formula; space group; case; method; calculated energy gap [eV]; expt.
orthorhombic La3Ag4Sn4; Immm; -; r2SCAN+SOC; 0.00; -
wurtzite indium(III) phosphide(10-10) surface; -; 14.4 Å film; HSE06; 1.72; InP (P63mc): band gap = 1.42 eV (nanostructure, 300 K, photoluminescence)
4H-silicon carbide; P63mc; -; HSE06; 3.23; band gap = 3.23 eV (4H, indirect)
tetragonal YInN2(110) surface; P4/mmm; 7.2 Å film; LDA; 0.00; -
hexagonal tantalum disilicide; -; -; r2SCAN; 0.00; band gap = 0 eV (a metal, no gap)
rock-salt tin monoselenide(110) surface; Fm-3m; 12.6 Å film; LDA; 0.30; bulk SnSe (orthorhombic distorted rocksalt): band gap = 0.9 eV
monoclinic SnPtS2Se2; P2/m; 2D slab, 1 layer; HSE06@PBE; 1.45; -
zinc-blende SiGe; F-43m; (110) surface, 7.9 Å film, hydrogen-capped; r2SCAN; 1.48; Si0.5Ge0.5 (alloy, amorphous): optical gap = 1.45 eV (film, hydrogenated a-Si,Ge:H, about 50 at.% Ge, glow discharge, Tauc plot)